Computed values

Compound	Space group	Case	Method	Remark	Result	experiment
YZn5	#191	-	r²SCAN	-	volume 16.6 Å³ per atom	volume = 17.00 Å³/atom (diffraction)
ErPd3S4	#223	-	r²SCAN	-	electron–phonon mass-enhancement parameter λ 0.61; partial λ of the lowest three phonon branches relative to λ_tot 7 %; superconducting transition temperature neglecting 4f magnetic moments 2.2 K; anisotropic-gap critical temperature with the 4f electrons treated as non-magnetic 2.5 K; superconducting transition temperature from the McMillan equation without 4f moments 2.5 K; superconducting transition temperature from the Allen–Dynes equation without 4f moments 2.6 K	-
Ba2NiFe10Sn2O22	#164	-	r²SCAN+U	-	vibrational free energy at 50 K 65 meV per atom; vibrational free energy at 100 K 63 meV per atom; vibrational free energy at 200 K 55 meV per atom; vibrational free energy at 298 K 39 meV per atom; vibrational free energy at 600 K -47 meV per atom; vibrational free energy at 1000 K -216 meV per atom	-
BaGa2As2O7	#155	-	r²SCAN	-	highest polar LO phonon frequency 989 cm^-1	-
Li2PdO2	#71	holes	r²SCAN with spin–orbit coupling	-	highest power factor normalised by the relaxation time at 300 K 27 ×10¹⁰ W/(m K² s); highest power factor normalised by the relaxation time at 600 K 52 ×10¹⁰ W/(m K² s); highest power factor normalised by the relaxation time at 900 K 66 ×10¹⁰ W/(m K² s)	-
Na4B2O5	C2/c	holes	r²SCAN with spin–orbit coupling	The holes are so heavy that they may hop rather than move in bands, which the calculation assumes	S at carrier concentration 1e+18 cm⁻³ and T = 600 K 865 μV/K; S at carrier concentration 1e+19 cm⁻³ and T = 600 K 667 μV/K; S at carrier concentration 1e+20 cm⁻³ and T = 600 K 468 μV/K; S at carrier concentration 1e+21 cm⁻³ and T = 600 K 267 μV/K	-
ZnMoN2	#186	at 300 K	r²SCAN	-	lattice thermal conductivity κ_L in the a direction 24 W m⁻¹ K⁻¹; lattice thermal conductivity κ_l in the b direction 24 W m⁻¹ K⁻¹; c-axis lattice thermal conductivity 14 W m⁻¹ K⁻¹	-
BaAg2GeS4	#121	-	HSE06 with spin–orbit coupling	-	thermoelectric power of the undoped crystal at 900 K -420 μV/K	-
Zn2SnSe4	I-42m	-	r²SCAN+rVV10 and r²SCAN	-	Froehlich coupling parameter of the electron polaron 0.382; electron-polaron binding energy E_b 10 meV; electron effective mass including polaronic renormalisation 0.19 m0; Fröhlich coupling constant α for holes 0.768; E_bind of the hole polaron 21 meV; mean polar LO phonon energy 27 meV	-
UB2O6 (uranyl metaborate)	#15	n-type carriers	r²SCAN with spin–orbit coupling	The electrons are so heavy that they may hop rather than move in bands, which the calculation assumes	S at carrier concentration 1e+18 cm⁻³ and T = 900 K -939 μV/K; S at carrier concentration 1e+19 cm⁻³ and T = 900 K -741 μV/K; S at carrier concentration 1e+20 cm⁻³ and T = 900 K -542 μV/K; S at carrier concentration 1e+21 cm⁻³ and T = 900 K -342 μV/K	-
TlTbP2Se6	P21	at 600 K	r²SCAN+rVV10	-	lattice thermal conductivity along the a axis within a single 100 nm grain 0.38 W m⁻¹ K⁻¹; b-axis lattice thermal conductivity of a single 100 nm grain 0.42 W m⁻¹ K⁻¹; lattice thermal conductivity along the c axis within a single 100 nm grain 0.26 W m⁻¹ K⁻¹	-
Na4PbO4 (sodium orthoplumbate)	#2	-	r²SCAN	-	Na RMS displacement per axis at 0 K 0.065 Å; Pb RMS displacement per axis at 0 K 0.033 Å; O RMS displacement per axis at 0 K 0.065 Å	-
HfMo2O8 (hafnium molybdate)	#163	-	r²SCAN+rVV10	has imaginary modes; without LO-TO splitting	top zone-centre optical mode 1031 cm^-1	-
Ba3NiSn2O9	P-3m1	-	r²SCAN+U	-	average second-order on-site IFC of Ba atoms 110 N/m; average second-order on-site IFC of Ni atoms 231 N/m; average second-order on-site IFC of Sn atoms 335 N/m; average second-order on-site IFC of O atoms 128 N/m	-
Mg9Si5	#176	-	r²SCAN	without LO-TO splitting	top zone-centre optical mode 348 cm^-1	-
2H-tungsten(IV) selenide	#194	-	r²SCAN+rVV10	-	W RMS displacement per axis at 298 K 0.065 Å; Se RMS displacement per axis at 298 K 0.072 Å	-
Rb2TeI6 (rubidium hexaiodotellurate(IV))	#225	holes	r²SCAN with spin–orbit coupling	The undoped crystal's own electrons and holes change the coefficient by 10 μV/K or more up to 10¹⁸ per cm³ at 900 K, and the second set's often at heavier doping and lower temperature too. Those values hang on the gap, and on giving electrons and holes the same relaxation time. r2SCAN usually makes a gap too narrow. HSE06 gives these bands a gap of 1.51 eV	S at carrier concentration 1e+18 cm⁻³ and T = 900 K 586 μV/K; S at carrier concentration 1e+19 cm⁻³ and T = 900 K 553 μV/K; S at carrier concentration 1e+20 cm⁻³ and T = 900 K 357 μV/K; S at carrier concentration 1e+21 cm⁻³ and T = 900 K 159 μV/K	-
LiBaAlF6	#14	n-type carriers	r²SCAN with spin–orbit coupling	-	S at carrier concentration 1e+18 cm⁻³ and T = 900 K -566 μV/K; S at carrier concentration 1e+19 cm⁻³ and T = 900 K -369 μV/K; S at carrier concentration 1e+20 cm⁻³ and T = 900 K -183 μV/K	-
Lu3AlO6	#36	-	r²SCAN	-	band center of the strongest IR absorption 242 cm^-1; maximum IR mode intensity 766 km/mol; IR intensity summed over all modes 7111 km/mol; highest polar LO phonon frequency 808 cm^-1	-
CuMgAs2O7	#14	-	r²SCAN	-	largest phonon frequency in the Brillouin zone 974 cm^-1; highest LO phonon frequency at Γ 974 cm^-1; first moment of the normalized phonon density of states 405 cm^-1; Debye temperature from the first moment of the phonon density of states 777 K; widest phononic band gap 208 cm^-1; zero-point energy 75.3 meV per atom	-
alpha-AgF2	Pbca	at 300 K	r²SCAN	-	median group velocity v_g of the heat carriers in the most thermally resistive direction 1.2 km s⁻¹; median lifetime of heat-carrying phonons along the direction of lowest thermal conductivity 5.0 ps	-
Zn2GeSe4	I-42m	-	r²SCAN	-	E_f -0.61 eV per atom	-
Y2GeTaN5	Cmc21	electrons	r²SCAN with spin–orbit coupling	The undoped crystal's own electrons and holes change the coefficient by 10 μV/K or more up to 10¹⁹ per cm³ at 900 K, and the second set's often at heavier doping and lower temperature too. Those values hang on the gap, and on giving electrons and holes the same relaxation time. r2SCAN usually makes a gap too narrow. HSE06 gives these bands a gap of 1.14 eV	S at carrier concentration 1e+18 cm⁻³ and T = 900 K -288 μV/K; S at carrier concentration 1e+19 cm⁻³ and T = 900 K -352 μV/K; S at carrier concentration 1e+20 cm⁻³ and T = 900 K -184 μV/K	-
Sr2Mg(BO3)2	#12	n-type carriers	r²SCAN with spin–orbit coupling	-	S at carrier concentration 1e+18 cm⁻³ and T = 300 K -446 μV/K; S at carrier concentration 1e+19 cm⁻³ and T = 300 K -253 μV/K; S at carrier concentration 1e+20 cm⁻³ and T = 300 K -95 μV/K; S at carrier concentration 1e+21 cm⁻³ and T = 300 K -34 μV/K	-